| Compound | Method | Calculated widest band gap in the vicinity of the Fermi level [eV] | Calculated energy gap between occupied and unoccupied states [eV] | measured |
|---|---|---|---|---|
| wurtzite-derived MnGeN2 | SOGGA11 | 1.005 | 1.005 | band gap 2.5 eV (powder, diffuse reflectance) |